compound; symmetry; system; method; volume [Å³/atom]; observed
SnGe2S3; P21/m; -; rev-vdW-DF2; 22.9; -
MnAl6Si2; P-62m; -; HSE06; 15.1; -
Na2CaHfTe4; P2/m; -; PET-MAD-S 1.6+D3(BJ) (machine-learned potential); 29.5; -
Hf4Zr2FeAs2; Amm2; -2% uniaxial strain along [010]; SOGGA; 18.1; -
Ta2CoIrGe2; Pmc21; -; r2SCAN; 14.7; -
CaLa2ZrO6; R3; -; HSE06; 15.0; -
CoSi2; Pnnm; -; PBEsol; 13.1; CoSi2 (Fm-3m): volume = 12.87 Å³/atom (diffraction)
Al6VCrMn8; I4/mmm; -; PET-OMat-S (machine-learned potential); 12.4; -
Ti4CoNiAl5; Pm; -1% biaxial strain in the (010) plane; HSE06; 15.0; -
Ni4Sn; R-3m; -; PET-OMat-S (machine-learned potential); 13.4; -
rocksalt GaTe; Fm-3m; at 2 GPa; optB88-vdW; 25.1; GaTe (C2/m) at ambient pressure: volume = 29.94 Å³/atom (diffraction)
Si2H7NS; Cc; -; r²SCAN+rVV10; 11.9; -
C5H6N4S; P21; -; r²SCAN+D3(BJ)-ATM; 10.5; -
YbPt5; Cm; -; PBEsol; 16.7; -
As2SSe2; R-3m; +2.4% uniaxial strain along [11-20]; r²SCAN+D3(BJ); 22.2; -
MgZnO2; Pm; -; MACE-MPA-0 (machine-learned potential); 12.2; -
Sr3Ga; P4/mmm; -; MS-B86bl; 43.5; -
Ru3Pt2Ag; Cm; -0.5% biaxial strain in the (001) plane; PET-OMAD-S (machine-learned potential); 14.3; -
TaRh; P4/nmm; -; PBEsol; 15.8; -
AgAl3; P63/mmc; -; SevenNet-l3i5 (machine-learned potential); 18.1; -
VNiGe; P-62m; -; r2SCAN; 13.1; -
Rb2PdSSe; Imm2; -; PET-MAD-S 1.6 (machine-learned potential); 27.9; -
Fe2CoGe; F-43m; -1% uniaxial strain along [001]; r2SCAN; 11.6; -
C9Si7; P3m1; -; SevenNet-l3i5 (machine-learned potential); 10.1; -